## Cu2LaO4 (space group C2/c, #15)
hybrid DFT (HSE06) results
calculated band gap: 2.08 eV

## TlIn7As8F48 (space group R-3, #148)
hybrid DFT (HSE06) results
calculated band gap: 4.74 eV

## CdI2-type TiTe2
vdW-DF3-opt2 results
calculated band gap: 0.00 eV
measured: band gap = 0 eV (metallic, no gap)

## PKU-5 (Al4B6O15)
hybrid DFT (HSE06) results
calculated band gap: 7.76 eV

## Ba4Sb4S11 (space group Pnnm, #58)
hybrid DFT (HSE06) results
calculated band gap: 2.11 eV

## Cu11Ba3 (space group Immm, #71)
r2SCAN+rVV10 results
calculated band gap: 0.00 eV

## AlGaCu2Te4 (space group I-4, #82)
hybrid DFT (HSE06) results
calculated band gap: 1.56 eV
measured: AlGaCu2Te4 (alloy, I-42d): band gap = 1.65 eV (film, optical absorption)

## Si3TeS2 (space group P3m1, #156)
hybrid DFT (HSE06) results
calculated band gap: 0.16 eV

## ReTa11Si24 (space group C2, #5)
DFT (r2SCAN) results
calculated band gap: 0.00 eV

## SnAl8In8Zn7O32 (space group Fmm2, #42)
DD-RSH-CAM with spin-orbit coupling results
calculated band gap: 2.58 eV

## BaPtGa3 (space group Cmcm)
r2SCAN+rVV10 results
calculated band gap: 0.00 eV

## orthorhombic TiLa2O5
hybrid DFT (HSE06) results
calculated band gap: 5.12 eV

## NiZnLa2O6 (space group R-3, #148)
hybrid DFT (HSE06) results
calculated band gap: 2.31 eV

## Cs5P2I2 (space group Cmce)
r2SCAN+rVV10 results
calculated band gap: 0.18 eV

## Mo2Hg2O7 (space group P-1, #2)
DD-r2SCANH with spin-orbit coupling results
calculated band gap: 3.53 eV

## 8H hexagonal perovskite TaCrBa2O6
hybrid DFT (HSE06) results
calculated band gap: 3.83 eV

## In7Sb24BS48 (space group Cm)
HSE06+D3 results
calculated band gap: 1.90 eV

## Cd3HgTe4 (space group I-42m, #121)
HSEsol results
calculated band gap: 1.09 eV
measured: Cd0.75Hg0.25Te (alloy, F-43m): optical gap = 1.15 eV (film, electrodeposited as x = 0.72, annealed at 300 C with Hg loss, optical absorption)

## Ac2PbI2 (space group R-3m, #166)
hybrid DFT (HSE06) results
calculated band gap: 0.73 eV

## Bi2SeS2 (space group Pnma, #62)
hybrid DFT (HSE06) results
calculated band gap: 1.63 eV

## ZnMg24Ca7O32 (space group Fmmm, #69)
r2SCAN0 results
calculated band gap: 7.23 eV

## HfIn16Pb7O40 (space group Fmm2, #42)
hybrid DFT (HSE06) results
calculated band gap: 1.81 eV

## ZnCd2MgSe4 (space group I-42m, #121)
r2SCAN+rVV10 results
calculated band gap: 1.70 eV

## RuGe53 (space group F-43m, #216)
hybrid DFT (HSE06) results
calculated band gap: 0.41 eV